DFT results

r2SCAN gives hexagonal Ti$_4$InN$_3$ [P6$_3$/mmc, hexagonal] a formation energy per atom of -1.6 eV atom⁻¹.

r2SCAN+rVV10 gives orthorhombic CuSrN [Cmcm, orthorhombic] a formation energy per atom of -0.5 eV atom⁻¹.

r2SCAN predicts that monoclinic InNa$_3$SiS$_4$ [P2$_1$, monoclinic] has a formation energy per atom of -1.1 eV atom⁻¹.

When PdTe (P63/mmc) is measured, the formation enthalpy is -9 kcal/mol (298 K). r2SCAN+rVV10 gives rhombohedral PdTe [R3m, rhombohedral] a formation energy per atom of -0.4 eV atom⁻¹.

r2SCAN+rVV10 predicts that monoclinic VO$_2$F [Cc, monoclinic] has a formation energy per atom of -2.6 eV atom⁻¹.

r2SCAN gives rhombohedral CuOsCaH$_6$ [R3m, rhombohedral] a formation energy per atom of -0.1 eV atom⁻¹.

PBEsol predicts that hexagonal Pt$_2$Pd$_3$Ba [P6/mmm, hexagonal] has a formation energy per atom of -0.3 eV atom⁻¹.

When LaSi2 (I41/amd) is measured, the formation enthalpy is -183 kJ/mol (298 K). r2SCAN gives hexagonal LaSi$_2$ [P6/mmm, hexagonal] a formation energy per atom of -0.7 eV atom⁻¹.

PBE predicts that Y6C3I7 [Cm] has a formation energy per atom of -1.1 eV atom⁻¹.

r2SCAN predicts that Cd2O(OH)2 [P-3m1] has a formation energy per atom of -1.2 eV atom⁻¹.

Experiment gives ZnTe (F-43m) a formation enthalpy of -119 kJ/mol (at 298 K). r2SCAN gives zinc blende ZnTe a formation energy per atom of -0.6 eV atom⁻¹.

r2SCAN+rVV10 predicts that monoclinic AcNaSb$_2$Se [P2$_1$/m, monoclinic] has a formation energy per atom of -1.2 eV atom⁻¹.

r2SCAN+rVV10 predicts that tetragonal Al$_4$MgSb$_5$ [I$\bar{4}$, tetragonal] has a formation energy per atom of -0.2 eV atom⁻¹.

optB86b-vdW gives TaI2Br2 [Immm] a formation energy per atom of -0.7 eV atom⁻¹.

r2SCAN+rVV10 gives hexagonal Bi$_5$NbBa$_3$ [P6$_3$/mcm, hexagonal] a formation energy per atom of -0.7 eV atom⁻¹.

r2SCAN predicts that orthorhombic Ni$_2$Zr$_3$Lu [Cmmm, orthorhombic] has a formation energy per atom of -0.3 eV atom⁻¹.